YSc3InN5 (space group Imm2, no. 44), P = 5 GPa
functional: r2SCAN
lattice constant a: 3.246 Å
lattice constant b: 4.615 Å
lattice constant c: 16.13 Å
density: 5.615 g/cm³
mean distance to the nearest neighbour: 2.252 Å
shortest distance from N to its first shell of neighbours: 2.198 Å

NbW2Mo3 (space group C2/m, no. 12), (001) plane strained biaxially by +1.6%
functional: LDA
lattice constant a: 10.10 Å
lattice constant b: 3.187 Å
lattice constant c: 6.234 Å
density: 13.14 g/cm³
mean distance to the nearest neighbour: 2.702 Å
shortest distance from Mo to its first shell of neighbours: 2.678 Å

KBaVO3 (space group Cmce, no. 64)
functional: PBE+U
lattice constant a: 5.943 Å
lattice constant b: 11.72 Å
lattice constant c: 13.05 Å

BiSb3Se6 (space group R3m, no. 160)
functional: PBE+D3(BJ)
lattice constant a: 4.054 Å
lattice constant c: 56.28 Å
density: 6.516 g/cm³
mean distance to the nearest neighbour: 2.850 Å

ordered Sn0.5Ge0.5Te (space group R-3m, no. 166), (0001) plane strained biaxially by +1.2%
functional: PBEsol
lattice constant a: 4.359 Å
lattice constant c: 20.94 Å
density: 6.454 g/cm³
mean distance to the nearest neighbour: 3.028 Å
shortest distance from Sn to its first shell of neighbours: 3.138 Å
longest distance from Sn to its first shell of neighbours: 3.138 Å

ordered Ga0.75Al0.25 (space group I4/mmm, no. 139)
functional: PBE
lattice constant a: 4.200 Å
lattice constant c: 8.295 Å
density: 5.360 g/cm³
mean distance to the nearest neighbour: 2.951 Å
shortest distance from Al to its first shell of neighbours: 2.951 Å
longest distance from Al to its first shell of neighbours: 2.970 Å

AlBNAs (space group P-6m2)
functional: PBE+D3(BJ)
lattice constant a: 3.249 Å
lattice constant c: 6.527 Å
density: 3.526 g/cm³
mean distance to the nearest neighbour: 1.876 Å

Na2CaCo2F8 (space group R-3m)
functional: PBE+U
lattice constant a: 6.092 Å
lattice constant c: 18.41 Å

Sc2PbS4 (space group Pnma, no. 62)
functional: PBE
lattice constant a: 11.78 Å
lattice constant b: 3.778 Å
lattice constant c: 13.76 Å
density: 4.615 g/cm³
mean distance to the nearest neighbour: 2.643 Å
shortest distance from Sc to its first shell of neighbours: 2.551 Å
lab value: a = 11.659, b = 3.753, c = 13.693 Å (diffraction, on the paper's own axes); Sc2PbS4 (orthorhombic): density = 4.711 g/cm³ (X-ray density)

Sr2CrMnO5 (space group Ima2, no. 46)
functional: PBE+U
lattice constant a: 16.34 Å
lattice constant b: 5.681 Å
lattice constant c: 5.529 Å

double perovskite strontium magnesium tungstate (space group I4/m, no. 87), uniaxial strain ∥ [001]: -1%
functional: LDA
lattice constant a: 5.514 Å
lattice constant c: 7.823 Å
density: 6.694 g/cm³
mean distance to the nearest neighbour: 2.050 Å
shortest distance from O to its first shell of neighbours: 1.909 Å
longest distance from O to its first shell of neighbours: 2.032 Å
lab value: unstrained Sr2MgWO6 (I4/m): a = 5.588, c = 7.949 Å (295 K, X-ray diffraction)

Mg2SO (space group P4/mmm), +0.5% biaxial strain in the (001) plane
functional: PBEsol
lattice constant a: 3.418 Å
lattice constant c: 4.744 Å
density: 2.896 g/cm³
mean distance to the nearest neighbour: 2.372 Å
shortest distance from S to its first shell of neighbours: 2.372 Å
longest distance from S to its first shell of neighbours: 2.417 Å

Gd2Rh12Sb7 (space group P-3, no. 147)
functional: PBE+U
lattice constant a: 10.52 Å
lattice constant c: 4.082 Å

BaSmMnO4 (space group Aem2, no. 39)
functional: PBE+U
lattice constant a: 5.603 Å
lattice constant b: 5.501 Å
lattice constant c: 13.16 Å

Ru2GeSi (space group P21), -1.5% uniaxial strain along [010]
functional: PBE
lattice constant a: 4.834 Å
lattice constant b: 4.745 Å
lattice constant c: 4.852 Å
density: 9.040 g/cm³
mean distance to the nearest neighbour: 2.424 Å
shortest distance from Ge to its first shell of neighbours: 2.450 Å

Li2HgGeO4 (space group C2221, no. 20)
functional: PBEsol
lattice constant a: 7.534 Å
lattice constant b: 8.262 Å
lattice constant c: 6.472 Å
density: 5.788 g/cm³
mean distance to the nearest neighbour: 1.870 Å
shortest distance from Hg to its first shell of neighbours: 2.197 Å